InAgBaSe$_{3}$ (Cmcm); r2SCAN meta-GGA; r2SCAN-calculated ε$_{inf}$: 9.27
Ga$_{2}$Mg$_{3}$Te$_{4}$O$_{18}$ (P321); r2SCANh; heat of formation: -1.7 eV per atom
Ca$_{3}$Li$_{4}$Si$_{2}$N$_{6}$ (C2/m); HISS; calculated bandgap energy E$_{g}$ from HISS: 4.47 eV; calculated difference between the lowest direct and fundamental band gaps (E$_{dir}$ − E$_{g}$) in HISS: 0.21 eV
PbO2 (Pbca); r2SCAN meta-GGA; mean atomic volume: 13 Å³ per atom [experiment: PbO2 (P42/mnm): volume 13.88 Å³/atom (diffraction)]